- AgInC4N4 in P-43m: vdW-DF3-opt2 (remark: doubtful) electron effective mass 2.55 m_e
- Rb₂HgTe in Fm3̄m, #225: HSE06 calculated band gap 2.56 eV
- SrCu₂Al in R3̄m, #166: MS0 volume 21.2 Å³/atom
- platinum monosulfide in P4₂/m, #84, +0.75% equibiaxial strain in (001): HISS+SOC volume 17.1 Å³/atom [measured: unstrained PtS (P42/mmc): volume = 18.36 Å³/atom (diffraction)]
- SnSi3O8 in Immm: LDA (remark: doubtful: it includes the strain energy of another functional's geometry) formation energy -2.70 eV/atom
- ZrPt₄Sn in F4̄3m, #216: PBEsol volume 17.3 Å³/atom
- ZnScGaSe3Te in P1: PBEsol mean electronic relative permittivity 7.825, long-wavelength refractive index (mean over directions) 2.797
- B2NP in Pmc21: r2SCAN density 3.186 g/cm³, mean distance to the nearest neighbour 1.698 Å, lattice constant a 2.885 Å, lattice constant b 5.030 Å, lattice constant c 4.784 Å, mean distance from the B site to its 2 nearest neighbours 1.655 Å
- barium peroxide in Cmcm, #63: AFQMC cohesive energy 4.472 eV/atom
- Ti₄Si₃GeTe₄ in I4̄2m, #121: AM05 (remark: doubtful: the average over energy may be far from the value at the Fermi level itself, and can even change the other way) density of states within about 0.4 eV of the Fermi level 0.332 states/eV per atom
- PtCoSi in F4̄3m, #216: HSEsol density of states within about 0.2 eV of the Fermi level 0.294 states/eV per atom, mean Fermi velocity 9.615 10⁵ m/s
- gallium(II) telluride in R3̄m, #166, uniaxial strain ∥ [112̄0]: +0.75%: r²SCAN+D3(BJ) volume 30.6 Å³/atom [measured: unstrained GaTe (C2/m): volume = 29.94 Å³/atom (diffraction)]